DFT results

When MgCd3O4 in Pmmm (+3% biaxial strain in the (001) plane, other dimensions held) is calculated with r2SCAN (remark: doubtful: two programs disagree under PBEsol), the energy difference ΔE with respect to the unstrained lattice is 21.16 meV per atom. We ran PET-OMat-S (machine-learned potential) on rhombohedral HfTaCr2C4 in R-3m and found that its bulk modulus B0 is 214 GPa. When rhombohedral Ni3In2Sn3 in R-3m is calculated with LDA, the DOS within ~0.2 eV of EF is 0.493 states/eV per atom. As measured, unstrained Cu2CdSnS4 (tetragonal, I-42m) has a band gap of 1.4 eV. We ran HSE06 on stannite Cu2CdSnS4 in I-42m (+0.5% [110] uniaxial strain) and found that its calculated minimum vertical band gap is 1.220 eV, its energy difference ΔE with respect to the unstrained lattice is 0.116 meV per atom and its σ_uniaxial (tensile > 0) is 0.383 GPa. When unstrained BaTiO3 (cubic, Pm-3m) is measured, the Young's modulus is 120 GPa (ceramic, above Tc), the C11 is 214 GPa, the C12 is 140 GPa and the C44 is 108 GPa (single crystal, paraelectric phase). When unstrained BaTiO3 (tetragonal, P4mm) is measured, the shear modulus is 67 GPa (polycrystal, 293 K). When cubic BaTiO3 in Pm-3m (at the lattice parameters of BaTaO3) is calculated with r2SCAN, the Voigt–Reuss–Hill shear modulus is 94.58 GPa, the Young's modulus (Voigt–Reuss–Hill average) is 227.9 GPa, the elastic stiffness coefficient c11 is 222.5 GPa, the elastic stiffness coefficient c12 is 81.67 GPa and the elastic stiffness coefficient c44 is 115.2 GPa. When cubic LaAu4Ag in F-43m is calculated with PET-OMat-S (machine-learned potential) (remark: without LO-TO splitting), the ω_max(Γ) is 198 cm-1. We ran SCAN on LiCdI3 in C2/m and found that its calculated energy band gap is 3.02 eV. When YSc2As3 in I4/mmm (on the lattice of YSc2Sb3) is calculated with PET-OMAD-S (machine-learned potential), the elastic stiffness coefficient c44 is 35.98 GPa, the Poisson's ratio (Hill) is 0.156, the vL (polycrystal) is 4.279 km/s, the polycrystalline shear wave velocity is 2.732 km/s and the elastic Debye temperature θD is 302.0 K. In the lab, Al2Si4O11 (P-1) shows a volume of 13.06 Å³/atom (diffraction). We ran rev-vdW-DF2 on dehydroxylated pyrophyllite (Al2Si4O11) and found that its volume per atom is 13.1 Å³/atom. We ran HSE06 on tetragonal YLu5Ru4Ni2 in I4/mmm (external pressure of 1.5 GPa) and found that its DOS within ~0.4 eV of EF is 0.358 states/eV per atom. When monoclinic La2In2SeS5 in Cm is calculated with r2SCAN+D3(BJ), the ΔHf is -1.54 eV/atom. We ran r2SCAN on hexagonal Mn4GaC2As in P-6m2 (external pressure of 3 GPa) and found that its unit-cell parameter a is 2.966 Å, its cell parameter along the c axis is 11.76 Å, its ρ is 7.198 g/cm^3, its average nearest-neighbor distance ⟨dNN⟩ is 2.136 Å, its minimum distance from C to its nearest neighbors is 1.983 Å and its d_max from C to its first coordination shell is 2.013 Å.